Calculated properties

Compound, Symmetry, System, Method, Calculated E_gap [eV], experiment
lanthanum scandium aluminum oxide La2ScAlO6, P4/mmm, -, HSE03, 3.98, -
scandium gallium oxide ScGaO3, C2/m, -2% uniaxial strain along [100], DFT-PBE, 3.59, -
KLaZr2O6, Fm-3m, -, DFT-r2SCAN, 3.00, -
intermetallic In2Ga, P-62m, -, DFT-PBE, 0.00, -
calcium cadmium chloride CaCdCl4, C2/m, -, HSEsol, 5.08, -
scandium indium nitride ScInN2, R-3m, -, PBE0, 3.74, -
InAlPSb, Pmm2, +1% biaxial strain in the (001) plane, GW (G₀W₀@PBE), 0.66, -
magnesium zinc oxide Mg2ZnO3, C2/m, -1% biaxial strain in the (010) plane, HSE06@PBE, 4.74, -
sodium zinc oxide Na2Zn2O3, P21/c, -, PBEsol+D3(BJ), 1.07, -
WMoS4, P-6m2, -, GW (G₀W₀@PBE), 1.42, "WMoS4 (alloy, P63/mmc): band gap = 1.4 eV (photoluminescence at ambient conditions)"
strontium titanium niobium oxide Sr2TiNbO6, P4/mmm, +1.5% biaxial strain in the (001) plane, DFT-r2SCAN, 0.00, -
In3AlO6, R-3, R3 order with 12% unlike pairs, DFT-PBEsol, 1.67, -
orthorhombic zinc germanium dinitride, Pna21, "+3% biaxial strain in the (001) plane, other dimensions held", HSE06@PBE, 2.75, unstrained ZnGeN2 (Pna21): band gap = 3.3 eV (approximate value)
tellurium(I) iodide (TeI), -, nanosheet, DFT-r2SCAN, 1.09, -
CdSiAsCl, P3m1, at 2 GPa, rev-vdW-DF2, 0.00, -
hafnium(IV) selenide (HfSe2), -, nanosheet, DFT-PBE, 0.63, -
Ge3Si3N8, P31c, +1% biaxial strain in the (0001) plane, DFT-PBEsol, 3.32, -
tetragonal strontium acetylide, -, -3% uniaxial strain along [110], DFT-r2SCAN, 1.90, -
LiCuBr2, P-4m2, "+1.5% biaxial strain in the (001) plane, other dimensions held", B3PW91, 2.96, -
TeMoO6, P4/mmm, at 3 GPa, MS2, 0.00, -
HfZr3C4, Pm-3m, -, optB88-vdW, 0.00, -
Ga5As4Sb, Cm, -, r2SCAN+D3(BJ), 0.65, -
CdZnSeTe, P3m1, -1.5% biaxial strain in the (10-10) plane, DFT-HSE06, 1.57, -
zirconium titanium nitride ZrTiN2, C2/m, -1.5% uniaxial strain along [001], DFT-r2SCAN, 0.00, -